Compound  Symmetry  Functional  Result  experimental value
CdI2-type platinum diselenide  -  rev-vdW-DF2  cell volume per atom 20.6 Å³/atom  volume 20.18 Å³/atom (diffraction)
orthorhombic TaMnZn  Ama2, no. 40  PBEsol  electronic density of states near the Fermi level (within about 0.4 eV) 0.871 states/eV per atom  -